Computed values

HSE06+D3(BJ) predicts that a neutral Ti interstitial in TiMo3Se8 [P-6m2] (36-atom cell) (remark: doubtful: the cells may differ in a second way, such as a distortion that only some of them made, so their differences needn't come from the stated change) has a density of states within about 0.4 eV of the Fermi energy of 0.275 states/eV per atom.
DFT (PBEsol) predicts that CrRhAs [P31m, #157] (remark: not the ground state) has a density of states within about 0.4 eV of the Fermi energy of 0.901 states/eV per atom, a near-EF spin polarization of 27.97 % and a highest spin moment of any atom of 3.129 μB. In the lab, CrRhAs (P-62m) shows an ordered moment of 2.21 μB (for Cr, 3.5 K, neutron powder diffraction).
DFT (PBEsol) gives TiVO₄ [I4₁md, #109] a density of states within about 0.4 eV of the Fermi energy of 0.337 states/eV per atom, a near-EF spin polarization of 79.74 %, a highest spin moment of any atom of 0.944 μB and a mixing enthalpy with respect to P42/mnm VO₂ and P42/mnm TiO₂ of 18.55 meV atom⁻¹.
DFT (PBEsol) gives a neutral Sb vacancy (site 2 of 2) in AgAu2InSb2 [P-4m2] (24-atom cell) a density of states within about 0.4 eV of the Fermi energy of 0.367 states/eV per atom.
DFT (LDA) gives a neutral Hf vacancy in HfZr5N3 [Cmmm] (36-atom cell) a density of states within about 0.4 eV of the Fermi energy of 0.593 states/eV per atom.
HSE12 predicts that vanadium on the Ti site in anti-rutile Ti₂N (6.25% V) has a density of states within about 0.4 eV of the Fermi energy of 0.307 states/eV per atom.
hybrid DFT (HSE06) predicts that Hg on the Zn site (Hg_Zn) in MgAgZn₂Se₄ [I-42m, #121] (1 in 8) has a density of states within about 0.4 eV of the Fermi energy of 0.460 states/eV per atom.
hybrid DFT (HSE06) gives a neutral Cu vacancy (V_Cu) (8-fold site) in MgCu₅ [P6/mmm, #191] (36-atom cell) a density of states within about 0.4 eV of the Fermi energy of 0.271 states/eV per atom.
DFT (PBEsol) predicts that a neutral Ni vacancy (V_Ni) (next to 3 Co, 4 Fe, 3 Ni and 2 Pt) in Fe₃Co₂Pt₃Ni₄ [Pm, #6] (24-atom cell) has a density of states within about 0.4 eV of the Fermi energy of 0.907 states/eV per atom, a near-EF spin polarization of -43.84 %, a total magnetization of the cell of 30.52 μB and a highest spin moment of any atom of 2.927 μB.
DFT (r2SCAN) predicts that Ru on the Ir site (Ru_Ir) (site 2 of 3) in Sc₃Ir₂Ni [P-3m1, #164] (1 in 12) has a density of states within about 0.4 eV of the Fermi energy of 0.454 states/eV per atom.
DFT (PBEsol) predicts that Al substituting for Pt in orthorhombic PtSi [Pnma] (1 in 16) (remark: doubtful) has a density of states within about 0.4 eV of the Fermi energy of 0.260 states/eV per atom.
OFR2 predicts that Hf substituting for Zr (site 2 of 2) in CaZr3N4 [P63/mmc] (1 in 18) has a density of states within about 0.4 eV of the Fermi energy of 0.252 states/eV per atom.
DFT (r2SCAN) gives Ti3AsN [Cmcm] a density of states within about 0.4 eV of the Fermi energy of 0.504 states/eV per atom.
DFT (r2SCAN) predicts that Pd on the Au site (Pd_Au) in Sr₂AuZn₅ [P2₁/m, #11] (1 in 4) has a density of states within about 0.4 eV of the Fermi energy of 0.477 states/eV per atom.
DFT (r2SCAN) gives Ta₃NbRu₁₂ [Im-3m, #229] a density of states within about 0.4 eV of the Fermi energy of 1.056 states/eV per atom and a mixing enthalpy with respect to Pm-3m NbRu₃ and Pm-3m TaRu₃ of -0.488 meV atom⁻¹.
DFT (PBEsol) predicts that a neutral Ag vacancy (V_Ag) (next to 6 Ag and 8 Ca) in Ca₄Ag₃Ge [R-3m, #166] (32-atom cell) has a density of states within about 0.4 eV of the Fermi energy of 0.431 states/eV per atom.
DFT (PBEsol) gives Cd on the Nb site (Cd_Nb) in NbS [P3m1, #156] (1 in 18) a density of states within about 0.4 eV of the Fermi energy of 0.582 states/eV per atom.
TM predicts that a neutral Si vacancy in Pt5AgSi [P4/mmm] (28-atom cell) has a density of states within about 0.4 eV of the Fermi energy of 0.764 states/eV per atom.
HSE06+D3(BJ) gives a neutral S self-interstitial (Sᵢ) in TiSnTaS₆ [Cm, #8] (27-atom cell) a density of states within about 0.4 eV of the Fermi energy of 0.257 states/eV per atom.
DFT (PBEsol) gives a neutral Rh self-interstitial (Rhᵢ) in YRhPtSi₂ [I-4m2, #119] (25-atom cell) a density of states within about 0.4 eV of the Fermi energy of 0.455 states/eV per atom.
DFT (r2SCAN) predicts that Ru on the Si site (Ru_Si) in CaF2-type NiSi₂ (1 in 16) has a density of states within about 0.4 eV of the Fermi energy of 0.339 states/eV per atom.
HSEsol predicts that a neutral Nb-on-Ta antisite (Nb_Ta) in TaNbW₆ [Cmmm, #65] (32-atom cell) has a density of states within about 0.4 eV of the Fermi energy of 0.336 states/eV per atom.
r²SCAN+rVV10 gives CoAuSn₄ [P4/mmm, #123] a density of states within about 0.4 eV of the Fermi energy of 0.438 states/eV per atom.
DFT (r2SCAN) gives a neutral Ag-on-Y antisite (Ag_Y) in Y₃Pd₃Ag₂ [P6₃/mcm, #193] (32-atom cell) a density of states within about 0.4 eV of the Fermi energy of 0.533 states/eV per atom.
hybrid DFT (HSE06) predicts that HfZrGa2 [C2] has a density of states within about 0.4 eV of the Fermi energy of 0.422 states/eV per atom.
DFT (PBEsol) gives AgNbSe3 [Cmcm] a density of states within about 0.4 eV of the Fermi energy of 0.195 states/eV per atom.
DFT (r2SCAN) gives Co on the Fe site (Co_Fe) in Zr₄FeNi [I422, #97] (1 in 4) a density of states within about 0.4 eV of the Fermi energy of 1.073 states/eV per atom.
DFT (r2SCAN) predicts that the neutral H interstitial (Hᵢ) in YPdAs₂ [C2/m, #12] (32-atom cell) (remark: doubtful: the cells may differ in a second way, such as a distortion that only some of them made, so their differences needn't come from the stated change) has a density of states within about 0.4 eV of the Fermi energy of 0.537 states/eV per atom.
DFT (r2SCAN) predicts that Ti₃NbPt₁₂ [P4/mmm, #123] has a density of states within about 0.4 eV of the Fermi energy of 0.925 states/eV per atom.
DFT (PBEsol) gives a neutral Co vacancy (V_Co) in CoAl₃ [Cmcm, #63] (24-atom cell) a density of states within about 0.4 eV of the Fermi energy of 0.342 states/eV per atom.
r²SCAN+SOC gives Mg substituting for Zn (site 2 of 3) in Ca5Zn3 [Fmmm] (1 in 12) a density of states within about 0.4 eV of the Fermi energy of 0.812 states/eV per atom.
r²SCAN+D3(BJ) gives a neutral Se self-interstitial (Seᵢ) in Pt₅Se₇Te₃ [Cm, #8] (45-atom cell) a density of states within about 0.4 eV of the Fermi energy of 0.286 states/eV per atom.